First-principles data

[vdW-DF3-opt2] YNiSi₃ (space group Cmmm, No. 65): length of lattice vector a = 3.926 Å, cell parameter along the b axis = 20.947 Å, c-axis length = 3.943 Å [experiment: a = 3.93, b = 21.021, c = 3.96 Å (single crystal, single-crystal X-ray diffraction, on the paper's own axes)]
[PBE] Ga₂SnGeS₆ (space group Fdd2, No. 43): length of lattice vector a = 7.323 Å, cell parameter along the b axis = 45.901 Å, c-axis length = 12.084 Å [experiment: a = 7.229, b = 45.366, c = 11.607 Å (298 K, diffraction, on the paper's own axes)]
[PBE0] rock-salt silver chloride (space group Fm3̄m, No. 225): formation energy = -0.61 eV per atom [experiment: formation enthalpy -127 kJ/mol, or -0.6581 eV/atom (298.15 K)]
[r2SCANh] perovskite NaOsO₃: calculated E_gap = 1.49 eV [experiment: band gap 0.1 eV (extrapolated to 0 K, by optical conductivity)]
[r2SCAN] WOCl₄ (tungsten oxytetrachloride) (space group I4, No. 79) (remark: without LO-TO splitting): ω_max(Γ) = 832 cm-1
[PBE+D3] scheelite strontium tungstate (space group I4₁/a, No. 88) (remark: the highest of several in any direction): long-wavelength LO phonon frequency ω_LO = 880 cm-1
[rev-vdW-DF2] hexagonal tungsten carbide (space group P6̄m2, No. 187): longitudinal acoustic velocity (v_L) = 7.06 km/s, transverse acoustic velocity = 4.28 km/s, Debye temperature T_D = 642 K [experiment: longitudinal speed of sound 6900 m/s, transverse speed of sound 4.4 km/s (ceramic, 98.5% dense, sound velocity measurement), Debye temperature 617 K (from elastic constants, per gram-atom basis, average or preferred value)]
[B3LYP] alpha-lithium orthoborate: ε_∞ = 2.45